Calculated properties

yttrium scandium gallium nitride Y2Sc3GaN6 (space group P3m1, trigonal)
functional: SevenNet-l3i5 (machine-learned potential)
V/N: 12.3 Å³ per atom

chromium disulfide (space group P-3m1, trigonal)
functional: rev-vdW-DF2
V/N: 16.7 Å³ per atom

MgFBr (space group P63/mmc), -1.2% uniaxial strain along [1-100]
functional: DFT (PBEsol)
V/N: 23.0 Å³ per atom

titanium hafnium molybdenum carbide Ti2HfMoC4 (space group C2/m, monoclinic), +2.4% [010] uniaxial strain
functional: PET-OMAD-S (machine-learned potential)
V/N: 10.6 Å³ per atom

Zn2SSe (space group P63mc)
functional: PET-MAD-S 1.6 (machine-learned potential)
V/N: 21.1 Å³ per atom

manganese gallium nitride (space group P4/mmm, tetragonal), +1.5% equibiaxial strain in (001)
functional: MACE-MPA-0 (machine-learned potential)
remark: not the ground state
V/N: 11.2 Å³ per atom
experiment: unstrained Mn3GaN (Pm-3m): volume 11.85 Å³/atom (diffraction)

CuSiSb2 (space group P4/mmm, tetragonal), external pressure of 2 GPa
functional: PET-OMAD-S (machine-learned potential)
V/N: 19.0 Å³ per atom

SiGe (space group P1, triclinic), external pressure of 5 GPa
functional: AM05
V/N: 18.2 Å³ per atom

lead tin titanium oxide Pb2SnTiO6 (space group P4mm, tetragonal), -3% [100] uniaxial strain
functional: PET-OMAD-S (machine-learned potential)
V/N: 13.0 Å³ per atom

chalcopyrite silver gallium selenide
functional: DFT (PBE)
V/N: 25.8 Å³ per atom
experiment: volume 24.42 Å³/atom (diffraction)

hafnium titanium nitride HfTi3N2 (space group Amm2, orthorhombic), +0.5% [010] uniaxial strain
functional: DFT (PBEsol)
V/N: 12.8 Å³ per atom

osbornite (titanium nitride)
functional: SevenNet-l3i5 (machine-learned potential)
V/N: 9.6 Å³ per atom
experiment: volume 9.51 Å³/atom (diffraction)

titanium orthosilicate (space group F-43m, cubic)
functional: SCAN
V/N: 20.4 Å³ per atom

cesium lithium gallium chloride Cs2LiGaCl6 (space group P4/mmm, tetragonal)
functional: PET-OMat-S (machine-learned potential)
V/N: 28.6 Å³ per atom

strontium hafnium titanium oxide Sr2HfTiO6 (space group P4/mmm, tetragonal), external pressure of 10 GPa
functional: PET-OMat-S (machine-learned potential)
V/N: 12.6 Å³ per atom

2H-vanadium diselenide (space group P6_3/mmc, hexagonal)
functional: PBE+D3(BJ)
V/N: 19.2 Å³ per atom

Al2Ga3InP2As4 (space group P1, triclinic), P1 configuration, 50% heteroatomic pairs
functional: DFT (PBEsol)
V/N: 22.7 Å³ per atom

Zn4Se3Te (space group Cm), +1% uniaxial strain along [010]
functional: Stillinger-Weber (force field)
V/N: 24.4 Å³ per atom

In2CN (space group R-3m, rhombohedral)
functional: DFT (PBEsol)
V/N: 13.1 Å³ per atom

HfTi2NbN4 (space group Pmm2)
functional: DFT (PBEsol)
V/N: 10.2 Å³ per atom

GeZn6O7 (space group C2/m, monoclinic)
functional: DFT (LDA)
V/N: 9.8 Å³ per atom

yttrium scandium aluminum nitride YScAlN3 (space group Imm2, orthorhombic), -2% equibiaxial strain in (010)
functional: DFT (PBEsol)
V/N: 11.2 Å³ per atom

BiFeO3 (space group R3c)
functional: SevenNet-l3i5 (machine-learned potential)
V/N: 12.9 Å³ per atom
experiment: volume 12.46 Å³/atom (298 K, diffraction)

CuLaNCl (space group R3m, rhombohedral)
functional: DFT (PBE)
V/N: 23.4 Å³ per atom

zinc thiogallate (space group R3m, rhombohedral)
functional: r²SCAN+D3(BJ)
V/N: 19.7 Å³ per atom

bismuth scandate (space group Pm-3m, cubic), external pressure of 5 GPa
functional: SevenNet-0 (machine-learned potential)
V/N: 13.1 Å³ per atom
experiment: BiScO3 (C2) at ambient pressure: volume 13.73 Å³/atom (diffraction)

oP10-chromium tetraboride
functional: DFT (PBEsol)
V/N: 7.2 Å³ per atom
experiment: CrB4 (Immm): volume 7.48 Å³/atom (293 K, diffraction)

HfSi6C7 (space group R3m, rhombohedral)
functional: DFT (PBE)
V/N: 11.2 Å³ per atom

Ta-Ti-Ru compound TaTiRu2 (space group P4/mmm, tetragonal), -1.5% equibiaxial strain in (100)
functional: DFT (LDA)
V/N: 14.3 Å³ per atom

zirconium monosilicide (space group Cmmm, orthorhombic)
functional: DFT (r2SCAN)
V/N: 18.3 Å³ per atom
experiment: ZrSi (Cmcm): volume 17.49 Å³/atom (diffraction)

cadmium mercury zinc selenide Cd2HgZnSe4 (space group Cm, monoclinic)
functional: PET-OMat-S (machine-learned potential)
V/N: 28.4 Å³ per atom

tetragonal VPbO3, -0.8% equibiaxial strain in (110)
functional: PET-OMat-S (machine-learned potential)
V/N: 14.4 Å³ per atom
experiment: unstrained VPbO3 (P4mm): volume 13.53 Å³/atom (300 K, diffraction)